{"compound": "MoFe2B4", "system": "(001)-oriented slab, around 12 angstroms thick, outermost iron swapped out for vanadium", "method": "GGA-PBEsol", "theoretical energy gap [eV]": 0.0}
{"compound": "orthorhombic Ta2O5(0 1 0) slab", "space_group": "Cmmm", "system": "thickness t = 19.5 Å", "method": "GGA-PBE", "E_vac − E_VBM [eV]": 5.6}
{"compound": "ferrite (Fe)", "method": "GGA-PBEsol", "N(E) within ~0.4 eV of E_F [states/eV per atom]": 0.932, "spin polarisation in the vicinity of the Fermi level [%]": 34.91, "maximum spin magnetic moment on a single atom [Bohr magnetons]": 2.088, "expt.": "ordered moment 2.18 μB (for Fe, spin moment, 3d plus 4s, neutron diffraction)"}
{"compound": "η-Ta2N3", "method": "GGA-PBEsol", "E_form [eV per atom]": -1.2}
{"compound": "hexagonal close-packed Li(0001) slab", "system": "thickness t = 5.0 Å", "method": "revPBE", "theoretical energy gap [eV]": 0.0, "expt.": "bulk Li (phase not stated): band gap 0 eV (a metal, no gap)"}
{"compound": "orthorhombic H2CrO2", "space_group": "Cmc2_1", "method": "r2SCAN+rVV10", "remark": "not the ground state", "cell volume per atom [Å³ per atom]": 9}
{"compound": "rhombohedral GeBi2Te4", "space_group": "R-3m", "method": "HSEsol", "theoretical widest band gap in the vicinity of the Fermi level [eV]": 0.825, "theoretical energy separation between the highest filled and lowest empty states [eV]": 0.825, "expt.": "band gap 0.2 eV"}
{"compound": "monoclinic SiO2", "space_group": "C2", "system": "neutral missing Si atom (V_Si) (site 1 of 3), supercell of 24 atoms, under silicon-rich conditions", "method": "r2SCAN+D3(BJ)", "remark": "doubtful: it includes the strain energy of another functional's geometry", "E_f [eV]": 16.3}
{"compound": "theta-TaN(11-20) slab", "system": "thickness t = 8.8 Å", "method": "GGA-PBEsol", "N(E) within ~0.2 eV of E_F [states/eV per atom]": 0.505}
{"compound": "ZnTe(1 1 0) slab", "system": "thickness t = 4.4 Å", "method": "HSE06@PBE", "theoretical energy gap [eV]": 3.1, "expt.": "bulk ZnTe (cubic, F-43m): band gap 2.26 eV (300 K)"}
{"compound": "hexagonal ZrN(10-10) slab", "space_group": "P6_3/mmc", "system": "thickness t = 8.2 Å", "method": "GGA-PBEsol", "specific surface energy [J/m²]": 2.4}
{"compound": "orthorhombic ordered Si0.5Ge0.5", "space_group": "Imm2", "system": "neutral missing Si atom (V_Si) (site 4 of 5), periodic cell with 50 atoms", "method": "GGA-PBEsol", "remark": "doubtful", "net spin magnetization integrated over the cell [Bohr magnetons]": 0.251, "maximum spin magnetic moment on a single atom [Bohr magnetons]": 0.027}